First-principles data

compound & space group & functional & remark & result & experiment \\
\hline
barium metatitanate (BaTiO$_{3}$) & C222$_{1}$ & rigid-ion Morse (force field) & doubtful & volume per atom 13.3 Å3/atom & BaTiO3 (R3m): volume 12.84 Å³/atom (diffraction) \\
ordered Mg$_{0.25}$Zn$_{0.75}$O & P3m1 & GGA-PBEsol & - & ΔE$_{f}$ -1.79 eV/atom & - \\